| formula | space group | case | functional | remark | result | observed |
|---|---|---|---|---|---|---|
| tetragonal Al4As2PSb | I-4 | - | HSE | - | calculated band gap 1.70 eV | - |
| orthorhombic Ba2BiSb2 (barium bismuth antimonide) | Immm | - | AM05+U | - | density of states within about 0.2 eV of the Fermi level 0.437 states/eV per atom | - |
| trigonal CaCdO2 (calcium cadmium oxide) | P3_121 | - | HSE | - | calculated smallest direct gap 2.985 eV; shear modulus (Hill average) 25.03 GPa; Young's modulus (Hill average) 68.94 GPa; elastic constant C11 144.0 GPa; elastic constant C12 95.19 GPa; elastic constant C13 60.42 GPa | Cd0.5Ca0.5O (alloy, Fm-3m): optical gap 2.83 eV |
| cubic Ca-Zn-Ag-Ga compound CaZnAgGa | F-43m | - | GGA-PBEsol | - | formation energy -0.20 eV/atom | - |
| Ge2Si | P3m1 | -2.25% biaxial strain in the (0001) plane, other dimensions held | GW (G0W0 from HSE06) | - | calculated band gap 0.94 eV | - |
| monoclinic lutetium titanate (Lu2Ti2O7) | C2/m | +3% strain along the [001] axis, no transverse cell relaxation | r²SCAN | - | energy relative to the unstrained cell 7.789 meV/atom; uniaxial stress, positive in tension 5.819 GPa | - |
| BaHgSn | P-6m2 | - | LDA | - | volume 32.1 Å³/atom | BaHgSn (P63/mmc): volume 33.17 Å³/atom (diffraction) |
| orthorhombic Mn-Fe-Al compound Mn3FeAl6 | Amm2 | - | AM05 | doubtful: it includes the strain energy of another functional's geometry | energy of mixing from Fe2Al3 and Mn2Al3 in the I4/mmm structure 6.789 meV/atom | - |
| Rb2Cu2SSe | Amm2 | on the lattice of Cs2Cu2SSe | GGA-PBEsol | - | lowest optical phonon at the zone centre (negative if imaginary) 30.28 cm⁻¹; mean electronic relative permittivity 4.209; long-wavelength refractive index (mean over directions) 2.052 | - |
| orthorhombic SiGe | Imm2 | -1.6% (001) biaxial strain | PBEsol on HSE06 bands with spin–orbit coupling | doubtful | electron mobility at 300 K (mean over directions) 5604 cm²/(V s); electron mobility at 300 K (in the strained plane, on average) 4866 cm²/(V s); electron mobility at 300 K (normal to the strained plane) 7079 cm²/(V s) | - |
| CuAlSeTe | Cc | - | SG4 | - | hole mass (harmonic mean over directions) 0.260 m_e | - |
| ilmenite-type cadmium metastannate | - | -0.75% [11-20] uniaxial strain | GGA-PBEsol | - | volume 13.0 Å³/atom | - |